Computed values

Crystal & Space group & System & Functional & Remark & Result & experimental value \\
\hline
VCoGe & P63/mmc & -2.4% biaxial strain in the (0001) plane & rSCAN & doubtful: the average over energy may be far from the value at the Fermi level itself, and can even change the other way & electronic DOS in a window of about ±0.2 eV centered on the Fermi energy 0.941 states/eV per atom & - \\
rhombohedral Ca2BiI & #166 & - & DFT-HSE06 & - & theoretical band-gap energy 1.69 eV & - \\
Ta2NbWRu2 & Cmmm & -1.5% uniaxial strain along [001] & DFT-r2SCAN & without LO-TO splitting & top zone-centre optical mode 241 cm^-1 & - \\
tetragonal Pb5SSe3Te & #107 & [001] axis strained uniaxially by -0.75% & DFT-PBEsol & - & energy relative to the unstrained structure 0.381 meV atom⁻¹; applied uniaxial stress (σ > 0 for tension) -0.608 GPa & - \\
LiNbO3-type zinc tin trioxide & - & - & DFT (LDA) & - & volume per atom 10.9 A^3/atom & - \\
Cd2Be2SSe3 & Amm2 & - & DFT-HSE06 & - & D_calc 4.915 g/cm^3; average nearest-neighbor distance ⟨d_NN⟩ 2.318 Å; unit-cell parameter a 3.840 Å; lattice constant b 7.763 Å; lattice constant c 11.60 Å; Be-site bond length averaged over the 4 nearest neighbours 2.256 Å & - \\
tetragonal MgPtPd2 & #123 & - & DFT-PBEsol & doubtful & mean Fermi speed 3.530 10⁵ m/s & - \\
AgGeNS & C2/c & - & WC & - & m_e* 0.31 m_e & - \\
orthorhombic Ga3AlAsSb3 & #25 & biaxially strained by -1.2% in the (100) plane & DFT-r2SCAN & - & volume per atom 26.8 A^3/atom & - \\
monoclinic Rb2YScSe3S & #6 & - & DFT-r2SCAN & - & volume per atom 28.3 A^3/atom & - \\
orthorhombic Ti2O (dititanium monoxide) & #58 & same cell size and shape as Zr2O & DFT-HSE06 & - & theoretical band-gap energy 0.00 eV & - \\
MoPt2-type VNi2 & - & [001] axis strained uniaxially by +3% & MEAM (force field) & - & volume per atom 12.3 A^3/atom & unstrained VNi2 (Immm): volume 11.57 Å³/atom (diffraction) \\
CsMg4PAs2 & P4/mmm & +2% biaxial strain in the (100) plane, other dimensions held & DFT (LDA) & - & minimum optical phonon frequency ω_min at the Γ point (imaginary modes negative) 35.18 cm^-1 & - \\
tetragonal Li2GaBS4 & #82 & same cell size and shape as Li2ScBS4 & DFT-r2SCAN & without LO-TO splitting & top zone-centre optical mode 564 cm^-1 & - \\
rhombohedral Mg2Mn2S3Se & #160 & - & DFT-r2SCAN & not the ground state & volume per atom 23.3 A^3/atom & - \\
monoclinic AlNbO4 (aluminium niobate) & #13 & - & DD-RSH-CAM & - & theoretical direct gap E_g,dir 6.091 eV & - \\